Calculated properties

| formula | space group | case | method | remark | result | lab value |
|---|---|---|---|---|---|---|
| SSe3Sn4 | Cm | - | DFT-LDA | doubtful: it includes the strain energy of another functional's geometry | formation energy from the elements -0.3 eV/atom | - |
| C2SiTi | P-4m2 | - | r2SCAN meta-GGA | - | V/N 12 Å3/atom | - |
| Sn5Si3 | P-43m | - | r2SCAN meta-GGA | without LO-TO splitting | ω_max(Γ) 333 cm-1 | - |
| CNNb2 | Pmma | - | r2SCAN meta-GGA | - | lattice parameter a 5.453 Å; lattice parameter b 3.046 Å; lattice parameter c 5.253 Å; density ρ 8.063 g/cc; average nearest-neighbor distance 2.217 Å | - |
| AlB6Hf2 | P6/mmm | - | DFT (PBEsol) | - | minimum optical phonon frequency ω_min at the Γ point (imaginary modes negative) 186.2 cm-1; phonon-induced electrical resistivity parallel to the basal plane at 300 K 7.696 μΩ-cm; 300 K lattice-scattering resistivity along c 9.285 μΩ-cm; λep 0.280; electronic mean free path at T = 300 K 18.74 nm | - |
| Au2CdPbS2Se2 | Fmm2 | - | PET-OMAD-S (machine-learned potential) | - | V/N 26 Å3/atom | - |
| Ba4BiBrSTe | I-4m2 | - | r2SCAN+SOC | - | hole conductivity effective mass (directional harmonic mean) 0.322 m0 | - |
| ReS3SeTi | P3m1 | - | rVV10 | - | bulk modulus B0 50 GPa | - |
| SnPbBe2SeTe3 | Pm | - | r2SCAN meta-GGA | - | formation energy from the elements -0.4 eV/atom | - |
| CsLaTe2 | R3m | ε_[11-20] = -1.2%, uniaxial | HSE06 hybrid DFT | - | calculated VBM–CBM gap 2.3 eV | - |
| Ag2Ga2S3Te | P3m1 | - | LAK | doubtful: it includes the strain energy of another functional's geometry | formation energy from the elements -0.1 eV/atom | - |
| GaTaZr | Imma | - | DFT-LDA | - | density of states within about 0.2 eV of the Fermi energy 0.726 states/eV per atom | - |
| CdRh2Al | Fm-3m | - | HISS | - | bulk modulus B0 193 GPa | - |
| MgMoAu2 | P4/mmm | - | r2SCAN meta-GGA | - | formation energy from the elements -0.1 eV/atom | - |
| O2PbV | R-3m | - | r2SCAN meta-GGA | without LO-TO splitting | ω_max(Γ) 508 cm-1 | - |
| PbGeTe4 | I422 | - | DFT-LDA | - | V/N 29 Å3/atom | - |
| Cd3MgSeTe3 | Pm | - | HSEsol | - | calculated VBM–CBM gap 1.4 eV | - |
| CuAu-ordered copper indium diselenide | - | biaxial ε∥ = -1.5%, (001) plane | rSCAN | - | V/N 24 Å3/atom | unstrained CuInSe2 (I-42d): volume 24.24 Å³/atom (diffraction) |
| As4AuZr2 | P-4m2 | - | HSE06 hybrid DFT | - | formation energy from the elements -0.8 eV/atom | - |
| Cd3HgS3Te | R3m | - | SevenNet-l3i5 (machine-learned potential) | - | V/N 29 Å3/atom | - |
| PtPd2Ga | P4/mmm | - | rev-vdW-DF2 | - | formation energy from the elements -0.4 eV/atom | - |
| Ga4LaSc | P6/mmm | - | HSE12+SOC | - | density of states within about 0.2 eV of the Fermi energy 0.423 states/eV per atom | - |
| Cl3Cs2IPb | I4mm | - | DFT-LDA | doubtful | average high-frequency dielectric constant 3.485; isotropically averaged refractive index n(λ → ∞) 1.867 | - |
| BaCaSe4Ti | P4/nbm | - | r2SCAN meta-GGA | - | formation energy from the elements -1.8 eV/atom | - |
| Ga4Sb3As | R3m | - | PET-OMAD-S (machine-learned potential) | - | mean phonon thermal conductivity κph at a temperature of 300 K 15.96 W m-1 K-1; κph(300 K) perpendicular to the c axis 16.99 W m-1 K-1; mean phonon thermal conductivity κph at 300 K, excluding phonon-isotope scattering 16.23 W m-1 K-1 | GaAs0.25Sb0.75 (alloy, F-43m): thermal conductivity 0.058 W/(cm K) (ceramic, 300 K, total, hot pressed) |
| ZrNi2Sn | P63/mmc | - | DFT (PBEsol) | - | density of states within about 0.2 eV of the Fermi energy 0.684 states/eV per atom; Hill-averaged shear modulus GH 71.42 GPa; isotropic Young's modulus in the Voigt–Reuss–Hill (VRH) scheme 186.8 GPa; single-crystal elastic constant C11 268.4 GPa; single-crystal elastic constant C12 134.5 GPa; single-crystal elastic constant C13 103.4 GPa | - |
| HfTi2C2N | P3m1 | - | DFT (PBEsol) | - | single-crystal elastic constant C33 526.3 GPa; single-crystal elastic constant C44 208.0 GPa; polarization-averaged intraband plasma energy 5.018 eV; Drude plasma frequency for light polarized in the basal plane 5.434 eV; ħω_p,c 4.060 eV; ρ0λ averaged over transport directions 13.69 10⁻¹⁶ Ω m² | - |
| CGe5Sn2 | Cmm2 | biaxial ε∥ = -0.8%, (100) plane | PET-OMat-S (machine-learned potential) | - | minimum optical phonon frequency ω_min at the Γ point (imaginary modes negative) 52.19 cm-1 | - |
| Hf3O8Pb | Immm | biaxial ε∥ = -3%, (001) plane | rev-vdW-DF2 | - | elastic strain energy 39.10 meV atom⁻¹; half-trace of the in-plane stress tensor (compression negative) -17.36 GPa | - |
| FePbRuZr | F-43m | at the lattice parameters of ZrRuFeSn | r2SCAN+rVV10 | - | magnetic moment per atom 0.0 μB/atom | - |
| α-SnS | Pnma | -2.25% uniaxial strain along [010] | DFT (PBEsol) | - | minimum optical phonon frequency ω_min at the Γ point (imaginary modes negative) 38.66 cm-1 | - |
| beta-krypton difluoride | - | - | DD-PBE0 | - | calculated smallest direct gap 7.574 eV | - |